| Crystal | Space group | System | Functional | Remark | Result | experimental value |
|---|---|---|---|---|---|---|
| Ni2Cu5 | C2/m | -3% biaxial strain in the (001) plane, other dimensions held | PBE | - | density of states within about 0.2 eV of the Fermi level 0.556 states/eV per atom; energy relative to the unstrained cell 26.74 meV/atom; mean in-plane stress, positive in tension -12.78 GPa | - |
| Mn2PtPdNi4 | Pmmm | - | r²SCAN | - | density of states within about 0.2 eV of the Fermi level 0.503 states/eV per atom; spin polarisation near the Fermi level -22.18 %; largest spin moment on one atom 3.750 μB | - |
| tetragonal WTaTe8 | P422, #89 | under uniaxial strain of -1% in the [001] direction | r²SCAN | - | density of states within about 0.2 eV of the Fermi level 0.315 states/eV per atom | - |
| rhombohedral PtRu | R-3m, #166 | biaxial ε_∥ = +1%, (0001) plane | LDA | - | density of states within about 0.2 eV of the Fermi level 1.344 states/eV per atom; mean Fermi velocity 4.603 10⁵ m/s; energy relative to the unstrained cell 5.559 meV/atom; mean in-plane stress, positive in tension 6.469 GPa | - |
| tetragonal perovskite RuSrO3 | I4/mcm, #140 | +2% biaxial (001) strain at constant perpendicular cell length | PBE | - | density of states within about 0.2 eV of the Fermi level 0.447 states/eV per atom; spin polarisation near the Fermi level -39.76 %; largest spin moment on one atom 1.357 μB; energy relative to the unstrained cell 10.29 meV/atom; mean in-plane stress, positive in tension 6.626 GPa | unstrained RuSrO3 (Pnma): ordered moment = 1.4 μB (for Ru, neutron powder diffraction) |
| rock-salt SnP | - | - | SCAN | - | density of states within about 0.2 eV of the Fermi level 0.317 states/eV per atom; mean Fermi velocity 14.06 10⁵ m/s | - |
| L12 Zn3Ti | Pm-3m, #221 | under uniaxial strain of +1% in the [110] direction | WC | - | density of states within about 0.2 eV of the Fermi level 0.761 states/eV per atom; mean Fermi velocity 3.538 10⁵ m/s | - |
| orthorhombic FeMgPb2O4 | Pmmm, #47 | - | r²SCAN | - | density of states within about 0.2 eV of the Fermi level 0.171 states/eV per atom; spin polarisation near the Fermi level -17.22 %; largest spin moment on one atom 3.185 μB | - |
| PdIn | P3m1 | - | r²SCAN | doubtful | density of states within about 0.2 eV of the Fermi level 0.413 states/eV per atom; mean Fermi velocity 6.302 10⁵ m/s | - |
| BaScInSi2 | Cmmm | -1.2% biaxial strain in the (001) plane | r²SCAN | - | density of states within about 0.2 eV of the Fermi level 0.477 states/eV per atom | - |
| trigonal NiCo2Fe | P3m1, #156 | at the lattice parameters of IrCo2Ni | LDA | - | density of states within about 0.2 eV of the Fermi level 1.041 states/eV per atom; mean Fermi velocity 2.703 10⁵ m/s; spin polarisation near the Fermi level -65.35 %; largest spin moment on one atom 2.536 μB | - |
| orthorhombic Na3SbAs2Cl2 | Fmm2, #42 | - | PBEsol+D3(BJ) | - | density of states within about 0.2 eV of the Fermi level 0.375 states/eV per atom | - |
| rhombohedral PbSn2Si | R3m, #160 | - | rSCAN | - | density of states within about 0.2 eV of the Fermi level 0.092 states/eV per atom | - |
| orthorhombic Cu3Rh | Cmmm, #65 | biaxial ε_∥ = +1.5%, (001) plane | r²SCAN | - | density of states within about 0.2 eV of the Fermi level 0.700 states/eV per atom; mean Fermi velocity 3.996 10⁵ m/s | - |
| CoFe | P21/m | - | PBEsol | - | density of states within about 0.2 eV of the Fermi level 0.916 states/eV per atom; mean Fermi velocity 3.106 10⁵ m/s; spin polarisation near the Fermi level -65.00 %; largest spin moment on one atom 2.523 μB | CoFe (Pm-3m): ordered moment = 2.9 μB (for Fe) |
| orthorhombic Ti2CN | Pmmn, #59 | +1.6% uniaxial deformation along [010], cell otherwise fixed | SCAN | - | density of states within about 0.2 eV of the Fermi level 0.284 states/eV per atom | - |
| ZrCrS2 | Pmm2 | - | PBE | not the ground state | density of states within about 0.2 eV of the Fermi level 0.525 states/eV per atom; mean Fermi velocity 2.508 10⁵ m/s; spin polarisation near the Fermi level 35.73 %; largest spin moment on one atom 2.438 μB | - |
| rhombohedral NbTiCN | R3m, #160 | shear strain of +3.38% between the [1-100] and [0001] directions | LDA | - | density of states within about 0.2 eV of the Fermi level 0.333 states/eV per atom; energy relative to the unstrained cell 8.270 meV/atom; shear stress 7.812 GPa | - |
| rutile NbO2 | P42/mnm | - | LAK | - | density of states within about 0.2 eV of the Fermi level 0.454 states/eV per atom | - |
| hexagonal AlBe | P-6m2, #187 | - | r²SCAN | - | density of states within about 0.2 eV of the Fermi level 0.370 states/eV per atom; mean Fermi velocity 12.37 10⁵ m/s | - |
| cubic NiV2 | Fm-3m, #225 | - | WC | - | density of states within about 0.2 eV of the Fermi level 1.925 states/eV per atom; mean Fermi velocity 2.315 10⁵ m/s | - |
| rhombohedral GeSi7 | R3, #146 | - | r²SCAN | - | density of states within about 0.2 eV of the Fermi level 0.052 states/eV per atom | - |
| cubic NiSi2 | Fm-3m, #225 | - | PBE | - | density of states within about 0.2 eV of the Fermi level 0.304 states/eV per atom; mean Fermi velocity 6.851 10⁵ m/s | - |
| trigonal Ge2Si3C3Sn2 | P3m1, #156 | - | LDA | - | density of states within about 0.2 eV of the Fermi level 0.167 states/eV per atom | - |